DFT results

At the HSE06@PBE level, cesium potassium magnesium selenide (CsKMgSe2) in P-4m2 (at 3 GPa) shows a theoretical lowest direct bandgap of 3.019 eV. According to HSE06@PBE, TaSbO5 in I4mm (at 2 GPa) has a theoretical lowest direct bandgap of 3.954 eV. At the DFT-PBEsol level, HgZnTe2 in R3m (+4.5% shear strain between [1-100] and [0001]) (remark: doubtful: the gap is so narrow that the bands may be crossed or inverted) shows a theoretical lowest direct bandgap of 0.048 eV. According to GW (G0W0@PBEsol), ScInN2 in P4/mmm (at 3 GPa) has a theoretical lowest direct bandgap of 1.399 eV. At the DFT (LDA) level, hexagonal GeSb4Te7 in P-3m1 (-1% biaxial strain in the (0001) plane) (remark: doubtful: the gap is so narrow that the bands may be crossed or inverted) shows a theoretical lowest direct bandgap of 0.136 eV. According to DFT-PBEsol, lanthanum scandium niobium oxide (LaScNb2O8) in I-4 has a theoretical lowest direct bandgap of 3.560 eV. At the DFT-PBEsol level, ZrPtGe in F-43m shows a theoretical lowest direct bandgap of 1.872 eV. According to PBE0@PBE, Te2P2O9 in Cc has a theoretical lowest direct bandgap of 5.864 eV. In the lab, it shows a band gap of 4.3 eV. At the DFT-HSE06 level, scandium orthotantalate in P-4m2 (at 1.5 GPa) shows a theoretical lowest direct bandgap of 4.425 eV. According to PBE0@PBE, calcium tin oxide (CaSnO2) in P4mm has a theoretical lowest direct bandgap of 3.066 eV. According to HSE06@PBE, strontium hafnium lead oxide (Sr2HfPbO6) in C2/m has a theoretical lowest direct bandgap of 3.963 eV. According to r2SCAN+D3(BJ), SiS2-type beryllium dibromide has a theoretical lowest direct bandgap of 6.113 eV. At the HSE06@PBE level, rock-salt strontium monoselenide in Fm-3m (at 4 GPa) shows a theoretical lowest direct bandgap of 3.638 eV. As measured, SrSe (NaCl structure, Fm-3m) at ambient pressure has a smallest direct gap of 4.47 eV (2 K, at X). According to DFT-PBEsol, wurtzite GaAs in P63mc (+1.5% biaxial strain in the (0001) plane) has a theoretical lowest direct bandgap of 0.269 eV. Experiment gives unstrained GaAs (zincblende, F-43m) a band gap of 1.4 eV. At the DFT-PBEsol level, a sheet of HfZrN2Cl2 shows a theoretical lowest direct bandgap of 2.243 eV. At the PBE0 level, indium(III) arsenide in Pa-3 (remark: doubtful: the k-mesh, or the interpolation on it, may be too coarse) shows a theoretical lowest direct bandgap of 0.679 eV. In the lab, InAs (F-43m) shows a band gap of 0.35 eV (bulk). At the revTPSS level, barium zirconium tin oxide (Ba2ZrSnO6) in I4/m (on the lattice of Sr2ZrSnO6) shows a theoretical lowest direct bandgap of 4.921 eV. When unstrained BaZr0.5Sn0.5O3 (alloy, Pm-3m) is measured, the band gap is 4.2 eV (UV-vis diffuse reflectance at room temperature). At the HSE06@PBE level, paraelectric LN in R-3c shows a theoretical lowest direct bandgap of 4.532 eV. Experiment gives LiNbO3 (R3c) a smallest direct gap of 4.0 eV (single crystal, 298 K, direct transition). According to HSE06@PBE, Al2AsSb in R3m (+0.5% biaxial strain in the (0001) plane) has a theoretical lowest direct bandgap of 1.045 eV. At the HSEsol level, CrMg2SO8 in Amm2 shows a theoretical lowest direct bandgap of 3.809 eV. According to DFT-PBE, a free-standing 2D crystal of ordered AlSe0.5S0.5 has a theoretical lowest direct bandgap of 2.679 eV. At the DFT (LDA) level, t-hafnium dioxide (-3% biaxial strain in the (001) plane) shows a theoretical lowest direct bandgap of 4.549 eV. As measured, unstrained HfO2 (monoclinic, P21/c) has a smallest direct gap of 5.61 eV (powder, 300 K, diffuse reflectance). According to RPBE, cubic perovskite GeTiO3 has a theoretical lowest direct bandgap of 2.185 eV. According to PBE0, titanium orthosilicate in P2 (+2.25% uniaxial strain along [010], other dimensions held) has a theoretical lowest direct bandgap of 6.454 eV. According to PBE+D3(BJ), PtHfS2Se2 in P2/m has a theoretical lowest direct bandgap of 0.652 eV. At the HSE06@PBE level, 4H-carborundum shows a theoretical lowest direct bandgap of 4.413 eV. Experimentally, SiC (3C, F-43m) has a smallest direct gap of 6.0 eV (298 K). According to GW (G0W0@PBE), Zr3GeO8 in I-42m has a theoretical lowest direct bandgap of 5.742 eV. According to PBE+D3(BJ), AgBiPCl in Pmn21 (-1.5% uniaxial strain along [100]) has a theoretical lowest direct bandgap of 0.701 eV. At the DFT-PBE level, ordered Sn0.125Si0.375Ge0.5 in Pmm2 shows a theoretical lowest direct bandgap of 0.328 eV. At the rSCAN level, ordered ZnTe0.25Se0.75 in P-43m shows a theoretical lowest direct bandgap of 1.611 eV. At the DFT-PBEsol level, Ba3B2As4 in P2_12_12_1 (at 8 GPa) shows a theoretical lowest direct bandgap of 0.385 eV. At the DFT-HSE06 level, ordered InSe0.5S0.5 in P-3m1 shows a theoretical lowest direct bandgap of 1.208 eV.